Li2AgNaRb4Te4 (I-42m)
functional: HSE06
computed band gap: 2.51 eV

intermetallic W2Co3Ni3(10-10) surface (R32), d_slab = 7.7 Å
functional: WC
computed band gap: 0.00 eV

calcium zinc nitride (Ca3ZnN) (Pm-3m)
functional: MGGAC
computed band gap: 0.00 eV

thallium copper fluoride (TlCuF3) (I4/mcm), (100) face, d_slab = 8.9 Å
functional: HSE06
computed band gap: 0.00 eV

Ti2Cu3Si (P63/mmc), (10-10) surface, 12.6 Å film
functional: HSEsol
computed band gap: 0.00 eV

ZnCa2NAs (P2_1/m)
functional: PBEsol
computed band gap: 0.60 eV

intermetallic CoZnSn(010) surface (Ama2), d_slab = 8.1 Å
functional: HSE06
computed band gap: 0.00 eV

intermetallic Ag3ZnAl6(10-10) surface (P-3m1), d_slab = 5.1 Å
functional: HSE06
computed band gap: 0.00 eV

VP4 (C2/m), (001) surface, 14.6 Å film
functional: PBEsol
computed band gap: 0.00 eV

YWN2 (Pnma), (001) surface, 15.6 Å film
functional: HSE06
computed band gap: 0.00 eV

MgB2C2 (Pnnm)
functional: HSE06
computed band gap: 2.25 eV

GeO2 (Ibam)
functional: PBEsol
computed band gap: 2.98 eV
observed: GeO2 (rutile, P42/mnm): band gap 4.68 eV (10 K, optical absorption)

scandium titanium nitride (ScTi2N3) (Immm), (010) face, d_slab = 6.4 Å
functional: PBEsol
computed band gap: 0.00 eV

intermetallic IrIn3(001) surface (Cmcm), d_slab = 8.7 Å
functional: optPBE-vdW
computed band gap: 0.00 eV
observed: bulk IrIn3 (P42/mnm): band gap 0 eV (metallic, no gap)

Y2Zr2O7 (C2/m)
functional: HSE06
computed band gap: 6.02 eV

MoZrTi2Se6S2 (C2)
functional: HSE06
computed band gap: 0.00 eV